We ran LDA on Pb2PTaO6 (Amm2, #38) and found that its average electron effective mass is 0.42 m_0.
When MoVS4 (P-6m2, #187) ((0001) biaxial strain, ε = +1.5%) is calculated with PBE+D3(BJ), the N(E) within ~0.2 eV of EF is 0.296 states/eV per atom, the spin polarisation in the vicinity of the Fermi level is -48.16 % and the highest spin magnetic moment among all atomic sites is 0.714 Bohr magnetons.
When molybdenum (P6_3/mmc, #194) is calculated with PW91, the average volume per atom is 16.1 Å³ per atom. Experimentally, Mo (Im-3m) has a volume of 15.57 Å³/atom (diffraction).
We ran rSCAN on phenacite-type trigermanium tetranitride and found that its calculated minimum direct band gap is 2.642 eV.
We ran LDA (VWN) on elemental antimony (Fm-3m, #225) and found that its N(E) within ~0.2 eV of EF is 0.724 states/eV per atom and its average electron speed at the Fermi level is 13.23 10⁵ m/s.
When Al2Pt (I4/mcm, #140) is calculated with MACE-MPA-0 (machine-learned potential), the heat of formation is -0.73 eV/atom. In experiments on Al2Pt (Fm-3m), the formation enthalpy is -252 kJ/mol (quoted from the de Boer and Pretorius compilations).
We ran PET-OMat-S (machine-learned potential) on Au5Bi (R32, #155) and found that its elastic constant C44 is 26.38 GPa.
When AgCuAl2 (Fm-3m, #225) is calculated with PBEsol, the calculated band gap Eg is 0.00 eV.